Calculated properties

Cu3PSe4 (space group P-43m) / r2SCAN / lattice constant a: 5.473 Å / density: 5.443 g/cm³ / mean distance to the nearest neighbour: 2.347 Å / shortest distance from Cu to its first shell of neighbours: 2.386 Å / longest distance from Cu to its first shell of neighbours: 2.386 Å
CsCdTlCl₆ (space group P312), +1.5% (0001) biaxial strain / r2SCAN / lattice constant a: 6.907 Å / lattice constant c: 7.682 Å / density: 3.466 g/cm³ / mean distance to the nearest neighbour: 2.722 Å / shortest distance from Cs to its first shell of neighbours: 3.502 Å / longest distance from Cs to its first shell of neighbours: 3.502 Å
r-BN (space group R3m), -1% uniaxial strain along [11-20] / r2SCAN+rVV10 / lattice constant a: 2.500 Å / lattice constant c: 9.677 Å / density: 2.375 g/cm³ / mean distance to the nearest neighbour: 1.436 Å / shortest distance from N to its first shell of neighbours: 1.436 Å / longest distance from N to its first shell of neighbours: 1.444 Å; vs observed: unstrained BN (r-BN, R3m): a = 2.504, c = 10 Å (298 K, X-ray structural analysis); unstrained BN (rhombohedral, R3m): density = 2.25 g/cm³
ZrTi₃Ge₂ (space group I4mm) / r2SCAN / lattice constant a: 3.751 Å / lattice constant c: 14.67 Å / density: 6.117 g/cm³ / mean distance to the nearest neighbour: 2.698 Å
Nb8Pd (space group I4/mmm) / r2SCAN / lattice constant a: 9.736 Å / lattice constant c: 3.356 Å / density: 8.870 g/cm³ / mean distance to the nearest neighbour: 2.830 Å
TiSnPtSe₆ (space group P312), at a pressure of 1.5 GPa / r2SCAN+rVV10 / lattice constant a: 6.361 Å / lattice constant c: 5.929 Å / density: 6.677 g/cm³ / mean distance to the nearest neighbour: 2.545 Å / shortest distance from Sn to its first shell of neighbours: 2.679 Å / longest distance from Sn to its first shell of neighbours: 2.679 Å
NaAg₄Cl₅ (space group I4/mmm), -0.75% strain applied along the [001] axis / HSE06 / lattice constant a: 3.980 Å / lattice constant c: 27.83 Å / density: 4.759 g/cm³ / mean distance to the nearest neighbour: 2.778 Å / shortest distance from Na to its first shell of neighbours: 2.806 Å / longest distance from Na to its first shell of neighbours: 2.814 Å
Nb₆Cr (space group C2/m) / r2SCAN / lattice constant a: 10.24 Å / lattice constant b: 3.236 Å / lattice constant c: 7.323 Å / density: 8.455 g/cm³ / mean distance to the nearest neighbour: 2.729 Å / β of the conventional cell: 99.30 °
In₆AlP₅As₂ (space group R3m) / r2SCAN / lattice constant a: 4.174 Å / lattice constant c: 71.56 Å / density: 4.709 g/cm³ / mean distance to the nearest neighbour: 2.528 Å
Sr4PbO5 (space group I4) / HSE06 / lattice constant a: 8.139 Å / lattice constant c: 5.221 Å / density: 6.123 g/cm³ / mean distance to the nearest neighbour: 2.457 Å
MnPtNi₂N (space group P4/mmm) / PBEsol / lattice constant a: 3.778 Å / lattice constant c: 3.798 Å / density: 11.68 g/cm³ / mean distance to the nearest neighbour: 2.047 Å
AlAsSiSe (space group P3m1), +2% strain applied along the [11-20] axis / HSE06+D3 / lattice constant a: 3.712 Å / lattice constant c: 8.115 Å / density: 3.542 g/cm³ / mean distance to the nearest neighbour: 2.404 Å / shortest distance from Al to its first shell of neighbours: 2.419 Å / longest distance from Al to its first shell of neighbours: 2.432 Å
ilmenite-type CaSnO₃ / r2SCAN / lattice constant a: 5.502 Å / lattice constant c: 15.30 Å / density: 5.136 g/cm³ / mean distance to the nearest neighbour: 2.102 Å / shortest distance from O to its first shell of neighbours: 2.055 Å / longest distance from O to its first shell of neighbours: 2.458 Å; vs observed: a = 5.487, c = 15.287 Å (diffraction); CaSnO3 (perovskite type, Pnma): density = 5.572 g/cm³ (X-ray cell volume)
GaAlBAs₃ (space group P3m1), -1.5% (0001) biaxial strain / r2SCAN / lattice constant a: 3.751 Å / lattice constant c: 9.521 Å / density: 4.756 g/cm³ / mean distance to the nearest neighbour: 2.255 Å / shortest distance from As to its first shell of neighbours: 2.080 Å / longest distance from As to its first shell of neighbours: 2.439 Å
BrF₅ (space group Cmc2₁), at a pressure of 4.5 GPa / r2SCAN+D3(BJ) / lattice constant a: 5.962 Å / lattice constant b: 6.684 Å / lattice constant c: 7.499 Å / density: 3.888 g/cm³ / mean distance to the nearest neighbour: 1.763 Å / shortest distance from F to its first shell of neighbours: 1.709 Å; vs observed: BrF5 (Cmc21) at ambient pressure: density = 3.09 g/cm³ (212 K)
Zr₂GaP (space group Cmcm) / r2SCAN / lattice constant a: 3.858 Å / lattice constant b: 20.65 Å / lattice constant c: 3.808 Å / density: 6.199 g/cm³ / mean distance to the nearest neighbour: 2.549 Å
MgBi₂O₆ (space group P4₂/mnm), +0.5% (001) biaxial strain / r2SCAN / lattice constant a: 4.867 Å / lattice constant c: 9.728 Å / density: 7.758 g/cm³ / mean distance to the nearest neighbour: 2.091 Å / shortest distance from O to its first shell of neighbours: 2.087 Å / longest distance from O to its first shell of neighbours: 2.115 Å; vs observed: unstrained MgBi2O6 (P42/mnm): a = 4.826, c = 9.719 Å (powder)
ErAuCu₄ (space group F-43m) / PBEsol / lattice constant a: 7.004 Å / density: 11.95 g/cm³ / mean distance to the nearest neighbour: 2.609 Å / shortest distance from Cu to its first shell of neighbours: 2.462 Å / longest distance from Cu to its first shell of neighbours: 2.490 Å; vs observed: a = 7.079 Å (AuBe5 type, 298 K, annealed at 500 C, value read from a graph, X-ray powder diffraction)
PtSeTe (space group P-3m1) / rVV10 / lattice constant a: 3.988 Å / lattice constant c: 10.44 Å / density: 9.280 g/cm³ / mean distance to the nearest neighbour: 2.671 Å
Cu3Au-type Ni₃In / r2SCAN / lattice constant a: 3.699 Å / density: 9.546 g/cm³ / mean distance to the nearest neighbour: 2.615 Å / shortest distance from In to its first shell of neighbours: 2.615 Å / longest distance from In to its first shell of neighbours: 2.615 Å; vs observed: a = 3.75 Å (powder)
Sn₄Se₃S (space group Cm) / PBEsol / lattice constant a: 15.78 Å / lattice constant b: 3.859 Å / lattice constant c: 11.29 Å / density: 4.994 g/cm³ / mean distance to the nearest neighbour: 2.674 Å / β of the conventional cell: 134.0 °
InGa₇Se₆S₂ (space group P3m1), -2% strain applied along the [11-20] axis / r2SCAN+D3(BJ) / lattice constant a: 3.737 Å / lattice constant c: 32.27 Å / density: 4.917 g/cm³ / mean distance to the nearest neighbour: 2.435 Å / shortest distance from Ga to its first shell of neighbours: 2.360 Å / longest distance from Ga to its first shell of neighbours: 2.604 Å
V₂MoO₈ (space group Cmm2), +2% (001) biaxial strain / r2SCAN / lattice constant a: 3.714 Å / lattice constant b: 19.53 Å / density: 3.709 g/cm³ / mean distance to the nearest neighbour: 1.735 Å / longest distance from V to its first shell of neighbours: 2.026 Å; vs observed: V2MoO8 (Cmm2): a = 3.62, b = 19.4, c = 4.13 Å (diffraction, on the paper's own axes)
Li₂SrSnSe₄ (space group I-42m) / r2SCAN / lattice constant a: 7.041 Å / lattice constant c: 8.297 Å / density: 4.328 g/cm³ / mean distance to the nearest neighbour: 2.636 Å / mean distance from Se to its 3 nearest neighbours: 2.577 Å